DFT results

LDA predicts that NaSrAs in F-43m has a computed E_g (direct) of 1.326 eV.
vdW-DF2 predicts that half-Heusler ZrPdGe in No. 216 has a min. optical phonon freq. at Γ (imag. as negative) of 163.1 cm^-1.
HSE06 predicts that B19 MoPt (+1% uniaxial strain along [001]) (remark: without LO-TO splitting) has a top zone-centre optical mode of 225 cm^-1.
PBEsol predicts that In2Al4Sb3As3 in No. 156 (remark: without LO-TO splitting) has a top zone-centre optical mode of 334 cm^-1.
LDA predicts that Ni2AgZn in No. 225 (at 16 GPa) (remark: doubtful) has an average v_F of 5.836 10⁵ m/s.
r2SCAN gives Nb2Pd in No. 140 (-1.6% biaxial strain in the (001) plane) a mean atomic volume of 17.1 A^3/atom.
PET-OMat-S (machine-learned potential) predicts that BaPbTe2 in R-3m has a G_Hill of 17.21 GPa, a Hill Young's modulus E_H of 43.84 GPa, a single-crystal elastic constant C11 of 53.04 GPa, a single-crystal elastic constant C12 of 16.97 GPa, a single-crystal elastic constant C13 of 26.05 GPa and a single-crystal elastic constant C33 of 46.61 GPa.
In the lab, unstrained CsIO3 (R3m) shows a band gap of 4.2 eV (powder). r2SCAN predicts that CsIO3 in R3m (on the lattice of RbIO3) (remark: doubtful: two programs disagree under PBEsol) has a computed E_g (direct) of 3.027 eV.
r²SCAN+SOC gives IrCuAl2 in No. 67 an average DOS within approximately ±0.4 eV of the Fermi level of 0.082 states/eV per atom.
r2SCAN gives Co2Ni4AlGe5 in No. 139 an average DOS within approximately ±0.4 eV of the Fermi level of 0.402 states/eV per atom, a spin polarization near the Fermi level of -8.65 % and a largest on-site spin moment of 0.982 Bohr magnetons.
r²SCAN+SOC gives TiVGe in No. 129 (+3.6% shear strain between [001] and [110]) an average DOS within approximately ±0.2 eV of the Fermi level of 0.533 states/eV per atom, a strain energy of 5.651 meV atom⁻¹ and a shear stress of 3.362 GPa.
r²SCAN+rVV10 gives BiAsSe2Te in No. 11 (at 3 GPa) a computed E_g (direct) of 0.329 eV.
evGW@r²SCAN predicts that TiAuGa in No. 216 (on the lattice of HfAuGa) has a computed E_g (direct) of 1.495 eV.
WC gives Sr4SnTe5 in No. 139 (+1.5% uniaxial strain along [001]) a strain energy of 2.265 meV atom⁻¹ and a uniaxial stress (tension positive) of 1.312 GPa.
TM predicts that ZrTaRu2 in No. 123 has an average DOS within approximately ±0.2 eV of the Fermi level of 0.810 states/eV per atom and an average v_F of 3.766 10⁵ m/s.
PBEsol gives ordered HgS0.5Se0.5 in No. 156 a G_Hill of 14.59 GPa, a Hill Young's modulus E_H of 40.21 GPa, an E − E(I-42d) of 9.17 meV atom⁻¹, a Poisson's ratio (Hill) of 0.378, an isotropic aggregate V_P of 3.075 km s⁻¹ and a polycrystalline transverse sound velocity of 1.363 km s⁻¹.
HSE06 predicts that K6Cu2IBr3 in No. 5 has a computed E_g (direct) of 2.629 eV.
vdW-DF2 predicts that HfGaAl2 in Fmmm has a computed bandgap of 0.00 eV.
PET-MAD-S 1.6 (machine-learned potential) gives Fr2Ag3Cl5 in C2/m (remark: without LO-TO splitting) a top zone-centre optical mode of 207 cm^-1.
PET-MAD-S 1.6 (machine-learned potential) predicts that TaRuPtPd in No. 47 has a min. optical phonon freq. at Γ (imag. as negative) of 92.41 cm^-1.
PBEsol gives Rb2PtBr6 in No. 225 (on the lattice of Rb2PtCl6) a computed bandgap of 0.68 eV.
HSE12s+SOC gives Y4AgCd in No. 123 (on the lattice of Y4AgIn) a computed bandgap of 0.00 eV.
PBEsol gives HfRuCu4 in F-43m (remark: without LO-TO splitting) a top zone-centre optical mode of 372 cm^-1.
LDA gives MoSiSb in No. 107 a formation energy from the elements of 0.00 eV per atom.